DFT results

rhombohedral alite (tricalcium silicate), +1% strain applied along the [0001] axis; r²SCAN; lattice parameter a: 7.104 angstrom; length of lattice vector c: 25.39 angstrom; mass density: 3.074 g/cc; avg. NN distance r<sub>NN</sub>: 1.954 angstrom; minimum distance from Si to its nearest neighbors: 1.622 angstrom; maximum distance from Si to its first-shell neighbors: 1.660 angstrom [lab value: unstrained Ca3SiO5 (R, R3m): a = 7.057, c = 24.974 Å (single crystal); unstrained Ca3SiO5 (hatrurite, R3m): density 3.02 g/cm³ (X-ray density)]
HRhS<sub>2</sub> (Pmn2<sub>1</sub>); HSE06+D3; lattice parameter a: 3.525 angstrom; b lattice parameter: 7.804 angstrom; length of lattice vector c: 4.589 angstrom; mass density: 4.420 g/cc; avg. NN distance r<sub>NN</sub>: 1.841 angstrom; minimum distance from Rh to its nearest neighbors: 2.341 angstrom
ZrRhPdAu (Pmmm); r²SCAN; lattice parameter a: 3.827 angstrom; b lattice parameter: 4.020 angstrom; length of lattice vector c: 4.233 angstrom; mass density: 12.69 g/cc; avg. NN distance r<sub>NN</sub>: 2.775 angstrom; minimum distance from Zr to its nearest neighbors: 2.775 angstrom
TiTa<sub>3</sub> (Immm), at p = 8 GPa; r²SCAN; lattice parameter a: 3.243 angstrom; b lattice parameter: 4.607 angstrom; length of lattice vector c: 9.127 angstrom; mass density: 14.39 g/cc; avg. NN distance r<sub>NN</sub>: 2.791 angstrom; mean Ti-site bond distance (CN = 8): 2.817 angstrom
KLi2SbSe3S (Cm); PBEsol; lattice parameter a: 8.617 angstrom; b lattice parameter: 9.819 angstrom; length of lattice vector c: 6.460 angstrom; mass density: 3.575 g/cc; avg. NN distance r<sub>NN</sub>: 2.544 angstrom; angle β between the conventional lattice vectors a and c: 131.1 degrees
ZrPd2P2 (P-3m1); r²SCAN; lattice parameter a: 3.900 angstrom; length of lattice vector c: 6.285 angstrom; mass density: 7.342 g/cc; avg. NN distance r<sub>NN</sub>: 2.438 angstrom
Cs2MoO2S2 (C2/c), -3.6% biaxial strain in the (001) plane; r²SCAN; lattice parameter a: 11.54 angstrom; b lattice parameter: 7.454 angstrom; length of lattice vector c: 10.14 angstrom; mass density: 3.898 g/cc; avg. NN distance r<sub>NN</sub>: 2.245 angstrom; minimum distance from Cs to its nearest neighbors: 3.016 angstrom
IrRh2Pt (I4/mmm); r²SCAN; lattice parameter a: 3.839 angstrom; length of lattice vector c: 7.705 angstrom; mass density: 17.34 g/cc; avg. NN distance r<sub>NN</sub>: 2.715 angstrom
Al<sub>5</sub>As<sub>4</sub>Sb (I-4m2), -1% strain applied along the [001] axis; r²SCAN; lattice parameter a: 4.102 angstrom; length of lattice vector c: 28.56 angstrom; mass density: 3.845 g/cc; avg. NN distance r<sub>NN</sub>: 2.486 angstrom; minimum distance from Al to its nearest neighbors: 2.470 angstrom; maximum distance from Al to its first-shell neighbors: 2.614 angstrom
Si<sub>5</sub>C<sub>2</sub>Ge<sub>3</sub> (R3m), at p = 8 GPa; r²SCAN; lattice parameter a: 3.478 angstrom; length of lattice vector c: 44.23 angstrom; mass density: 4.111 g/cc; avg. NN distance r<sub>NN</sub>: 2.065 angstrom; minimum distance from Ge to its nearest neighbors: 2.242 angstrom; maximum distance from Ge to its first-shell neighbors: 2.324 angstrom
CdPb<sub>3</sub>S<sub>4</sub> (R3m), at p = 0.5 GPa; r²SCAN; lattice parameter a: 4.134 angstrom; length of lattice vector c: 51.30 angstrom; mass density: 5.659 g/cc; avg. NN distance r<sub>NN</sub>: 2.681 angstrom; mean Pb-site bond distance (CN = 4): 2.863 angstrom
MgCdO<sub>2</sub> (R3m), ε<sub>biax</sub> = +2.4% in the (0001) plane; r²SCAN; lattice parameter a: 3.454 angstrom; length of lattice vector c: 16.77 angstrom; mass density: 4.853 g/cc; avg. NN distance r<sub>NN</sub>: 2.035 angstrom; minimum distance from O to its nearest neighbors: 1.947 angstrom; maximum distance from O to its first-shell neighbors: 2.215 angstrom
Sc2Se3 (P21/m); PBEsol (remark: doubtful); lattice parameter a: 6.631 angstrom
In<sub>4</sub>Al<sub>3</sub>PAs<sub>6</sub> (R3m); r²SCAN; lattice parameter a: 4.162 angstrom; length of lattice vector c: 71.65 angstrom; mass density: 4.731 g/cc; avg. NN distance r<sub>NN</sub>: 2.510 angstrom
PtSnS4 (C2/m); r2SCAN+D3(BJ); lattice parameter a: 11.37 angstrom; b lattice parameter: 3.604 angstrom; length of lattice vector c: 6.218 angstrom; mass density: 5.869 g/cc; avg. NN distance r<sub>NN</sub>: 2.420 angstrom; mean Pt–neighbor distance (6 nearest neighbors): 2.396 angstrom
trigonal BaSi2 (P-3m1); r²SCAN; lattice parameter a: 4.057 angstrom; length of lattice vector c: 5.380 angstrom; mass density: 4.190 g/cc; avg. NN distance r<sub>NN</sub>: 2.733 angstrom; minimum distance from Ba to its nearest neighbors: 3.313 angstrom; maximum distance from Ba to its first-shell neighbors: 3.313 angstrom [lab value: a = 4.061, c = 5.293 Å (polycrystal, powder XRD), density 4.26 g/cm³ (high-pressure form, EuGe2 type)]